Calculations on the (11-20) surface of SrUO4 (space group R-3m) (3.9 Å film) with DFT (PBEsol) yield an ionization energy of 4.96 eV.

With HSE06 hybrid DFT, we obtain for a neutral C vacancy (site 1 of 3) in Zr6C5 (space group C2/m) (33-atom cell) a density of states within about 0.4 eV of the Fermi level of 0.243 states/eV per atom.

Calculations on the (001) surface of Cr (space group Pm-3n) (10.7 Å film) with DFT (PBEsol) yield a surface energy of 3.83 J/m². Experimentally, Cr (bcc, Im-3m) has a mean surface energy of 2.2 J/m².

With DFT (PBEsol), we obtain for a film, in (101) orientation, of CuNb₂ (approximately 8 Å thick, with Ag on the outermost Cu sites) a density of states within about 0.2 eV of the Fermi level of 1.182 states/eV per atom.

Calculations on a neutral missing Ga atom (5-fold site) in Ga₃La₂Pt₄Zn (space group No. 115) (30-atom cell, chemical potentials of the pure elements) with DFT (PBEsol) yield a formation energy of 2.14 eV.

Calculations on Mg substituting for Sc (site 4 of 4) in ordered Sc₀.₅Ga₀.₁₂₅Al₀.₃₇₅N (space group No. 8) (1 out of 8) with r2SCAN meta-GGA yield a substitution energy of 3.75 eV.

Calculations on a neutral Se antisite on the S site (site 2 of 4) in Hf₃S₄Se₄Ta (space group No. 8) (24 atoms per supercell) with r2SCAN+D3(BJ) yield a mean outward shift of the defect site's first shell of neighbours of 0.029 Å and a largest shift of a host atom of 0.041 Å.

Calculations on MgSnGeO3 (space group Cm) with r2SCAN meta-GGA yield a mean distance from Sn to its 4 nearest neighbours of 2.179 Å and a mean distance from Ge to its 4 nearest neighbours of 2.053 Å.

Calculations on NiO₄Te (space group No. 74) with TASK (remark: not the ground state) yield a magnetic moment of 0.33 μB per atom.

With r2SCAN meta-GGA, we obtain for IrRuScTa (space group No. 216) a density of states within about 0.4 eV of the Fermi level of 0.797 states/eV per atom.

With PBEsol+DMFT, we obtain for Ag₄Pt₅Ti₃ (space group No. 8) a largest lasting moment of a d shell in the paramagnet of 0.338 μB, a largest instantaneous moment of a d shell of 1.634 μB and a mass enhancement of the quasiparticles of 1.199.

With r2SCAN meta-GGA, we obtain for Hf2NbC3 (space group P-3m1) a density of states within about 0.4 eV of the Fermi level of 0.234 states/eV per atom.

Calculations on Ag substituting for Ir (site 2 of 3) in Ge₃Ir₄La₂Ni (space group No. 115) (1 out of 12) with r2SCAN meta-GGA yield a substitution energy of 1.53 eV.

With DFT-LDA, we obtain for a (010)-oriented O₆SrW₂ surface (space group No. 12) (17.6 Å thick) an electron affinity of 4.96 eV.

Calculations on H₃LiO₂ (space group No. 12) with r2SCAN+D3(BJ) yield a volume of 7.1 Å³ per atom. Experiment gives it a volume of 7.59 Å³/atom (diffraction).

With PBEsol+D3(BJ), we obtain for a (100)-oriented AuGa₂SnSr surface (space group No. 44) (8.7 Å thick) (remark: doubtful: it includes the strain energy of another functional's geometry) a surface energy of 1.19 J/m².

Calculations on Y substituting for La (12-fold site) in Al₃La₂Zn₂ (space group No. 63) (with 12.5% yttrium) with DFT-LDA yield a density of states within about 0.4 eV of the Fermi level of 0.589 states/eV per atom.

Calculations on a neutral Be vacancy (site 2 of 3) in Be3HgZn2Te6 (space group P3m1) (36-atom cell) with r2SCAN meta-GGA (remark: doubtful: the moment doesn't fit the electron count, so bands are partly filled on this k-mesh) yield a net spin moment of the cell of 0.657 μB and a largest spin moment on one atom of 0.082 μB.

With MACE-MPA-0 (machine-learned potential), we obtain for a neutral vanadium antisite on the Sb site (next to 10 Ti) in Sb₅Ti₁₀V (space group No. 5) (32-atom cell, chemical potentials of the pure elements) a formation energy of 2.08 eV.

Calculations on Hf3Ta2S6Se4 (space group Cm) with r2SCAN+D3(BJ) yield a volume of 22.2 Å³ per atom.

Calculations on Ru substituting for Fe in FeO₆Sc₂Sr (space group No. 148) (1 out of 4) with HSE06 hybrid DFT (remark: doubtful: the cells may differ in a second way, such as a distortion that only some of them made, so their differences needn't come from the stated change) yield a substitution energy of -1.95 eV.

Calculations on a (101)-oriented NaO₂Tl surface (space group No. 141) (8.5 Å thick) with GAM yield an electron affinity of 3.54 eV.

Calculations on a neutral Se vacancy (site 2 of 2) in Pb8S4Se3Te (space group P-1) (32-atom cell) with HSE06 hybrid DFT yield a theoretical widest gap near the Fermi level of 0.426 eV and a theoretical gap between filled and empty levels of 0.426 eV.

Calculations on a (110)-oriented MoN₂W₂Zr surface (space group No. 99) (8.5 Å thick) with r2SCAN meta-GGA yield a mean distance to the nearest neighbour of 2.155 Å, a distance between the film's outermost nuclei of 6.990 Å and a shortest distance between two atoms of 2.010 Å.

Calculations on a (110)-oriented Fe₅Sn surface (space group No. 12) (14.2 Å thick) with r2SCAN meta-GGA yield a density of states within about 0.2 eV of the Fermi level of 0.517 states/eV per atom, a spin polarisation near the Fermi level of -36.14 % and a largest spin moment on one atom of 3.014 μB.

Calculations on a (010)-oriented Pd₃Sb₂ surface (space group No. 72) (10.9 Å thick) with DFT (PBEsol) yield a theoretical band gap of 0.00 eV.

With DFT (PBEsol), we obtain for the (11-20) surface of YAuSi (space group P-6m2) (8.5 Å film) a surface energy of 1.64 J/m².

Calculations on a neutral missing S atom (site 2 of 2) in BaHf₄S₈ (space group No. 166) (26 atoms per supercell) with r2SCAN meta-GGA yield a mean outward shift of the defect site's first shell of neighbours of -0.039 Å and a largest shift of a host atom of 0.216 Å.

Calculations on AgAl₉Pd₅ (space group No. 146) with EAM (force field) yield a highest zone-centre vibration of the computed cell of 298.1 cm⁻¹ and an energy of mixing from Ag2Al3 and Pd2Al3 in the P-3m1 structure of 2.206 meV/atom.

With optB88-vdW, we obtain for a (112̄0)-oriented Cu₅NiPt₂ surface (space group No. 160) (5.3 Å thick) a density of states within about 0.2 eV of the Fermi level of 0.770 states/eV per atom, a spin polarisation near the Fermi level of -54.97 % and a largest spin moment on one atom of 0.738 μB.

With TM, we obtain for a neutral Al interstitial in AlHf₂N (space group No. 166) (28-atom cell, chemical potentials of the pure elements) (remark: doubtful: it includes the strain energy of another functional's geometry) a formation energy of 2.13 eV.

With HSE06 hybrid DFT, we obtain for a neutral Ge antisite on the Sc site (next to 1 As, 2 Ge and 3 Te) in AsGeSc₄Te₂ (space group No. 10) (32 atoms per supercell) a density of states within about 0.4 eV of the Fermi level of 0.237 states/eV per atom.